Computed values

[vdW-DF-cx] rhombohedral bismuth ferrite (space group R3c, no. 161), As_{O}, 1 in every 18 substituted: theoretical highest occupied to lowest unoccupied eigenvalue gap = 0.098 eV
[r2SCAN] (010) AsBi₃Se₃ surface (space group P2₁/m, no. 11), 8.4 Å thick film: average nearest-neighbour interatomic distance = 2.721 Å, extent of the slab's atomic coordinates along the surface normal = 6.591 Å, closest atom–atom distance = 2.612 Å
[HSE06] (001) monoclinic cesium tin trichloride surface, 7.7 Å thick film: theoretical band gap = 3.7 eV [lab value: CsSnCl3 (P21/c): optical gap = 3.33 eV (at room temperature, by UV-visible absorption spectroscopy, on a powder)]
[HSE06] A15 IrMo₃, Cd_{Mo}, 1 in every 24 substituted: substitutional energy = 1.0 eV
[rMS-RPBEl] Hf2ZrC3 (space group I4/mmm), (110) surface, 9.3 Å film (remark: doubtful: it includes the strain energy of another functional's geometry): surface formation energy = 1.7 J/m²
[HSE06] (100) Br₂Cl₂MgRb₂ surface (space group I4/mmm, no. 139), 7.5 Å thick film: E_vac − E_VBM = 6.4 eV
[PBEsol] CaHfIr (space group P4/nmm), Ti substituting for Hf, 1 in 8: substitutional energy = 0.2 eV
[r2SCAN+rVV10] intermetallic Pt₂NiCuAl₆ (space group Cm, no. 8): enthalpy of formation = -0.7 eV/atom
[HSE06] BaHO₂V (space group Pmmm, no. 47): density of states N(E) averaged over approximately EF ± 0.4 eV = 0.007 states/eV per atom, largest atomic spin magnetic moment = 1.575 μ_B
[PBEsol] intermetallic Co₂Pd (space group P6̄2m, no. 189), V_{Pd}⁰, 36-atom host supercell: density of states N(E) averaged over approximately EF ± 0.4 eV = 0.999 states/eV per atom, spin polarization ratio near the Fermi energy = -70.62 %, largest atomic spin magnetic moment = 1.873 μ_B
[r2SCAN] MoRh7 (space group Fm-3m), neutral Mo vacancy, 32-atom cell: density of states N(E) averaged over approximately EF ± 0.4 eV = 1.075 states/eV per atom
[HSE06] WCrO₄ (tungsten chromium oxide) (space group Cmmm, no. 65) (remark: not the ground state): density of states N(E) averaged over approximately EF ± 0.2 eV = 0.082 states/eV per atom, spin polarization ratio near the Fermi energy = 22.55 %, largest atomic spin magnetic moment = 2.615 μ_B
[HSE06] AlBP2 (space group Pmn21), (100) surface, 5.2 Å film: conduction band minimum below the vacuum level = 4.7 eV
[HSE06] Pd8Si2S (space group C2/m), (110) surface, 7.6 Å film: theoretical band gap = 0.0 eV
[r2SCAN] Br₂CdO₂Sn₂, N_{O} in a sheet, 10% N-doped: thickness t measured between outermost atomic centres = 4.043 Å, average of the 4 shortest interatomic distances from the doping site = 2.193 Å, per-atom area change ΔA/A0 = 0.130 %
[r2SCAN] ordered GaTe₀.₅S₀.₅, Zn_{Ga} (next to 1 Ga, 1 S and 2 Te) in a sheet, 1 in every 16 substituted (remark: doubtful): E_vac − E_VBM = 5.6 eV
[PBEsol] Mg4AuCu2Al (space group C2/m): mass per unit volume = 5.612 g/cm^3, average nearest-neighbour interatomic distance = 2.719 Å, average distance between Al and its 8 nearest neighbours = 2.827 Å
[HSE06] (101) O₂Sb₃Sr₆ surface (space group I4/mmm, no. 139), 14.6 Å thick film: density of states N(E) averaged over approximately EF ± 0.2 eV = 0.520 states/eV per atom
[HISS] V4GaGe (space group P4/mmm): density of states N(E) averaged over approximately EF ± 0.2 eV = 0.366 states/eV per atom
[HSE12s] CrSn4Se8 (space group R-3m), neutral Sn vacancy (site 1 of 2), 26-atom cell: cell spin magnetic moment = 6 μ_B, largest atomic spin magnetic moment = 3.131 μ_B
[PET-OMat-S (machine-learned potential)] VWGe₄ (vanadium tungsten germanide) (space group P4/mmm, no. 123): enthalpy of formation = 0.0 eV/atom
[r2SCAN] ZrNb₂MoN₄ (zirconium niobium molybdenum nitride) (space group P3m1, no. 156), V_{N}⁰ (next to 3 Mo and 3 Nb), pure-element reservoirs, 32-atom supercell: defect formation enthalpy ΔHf = 1.5 eV
[TASK] (100) Bi₂Se₂Te surface (space group Immm, no. 71), 12.7 Å thick film: E_vac − E_VBM = 5.4 eV
[PBEsol+D3] CuCd₂InS₄ (copper cadmium indium sulfide) (space group I4̄2m, no. 121), (100) surface, 8.5 Å thick film (remark: doubtful: it includes the strain energy of another functional's geometry): surface formation energy = 1.2 J/m²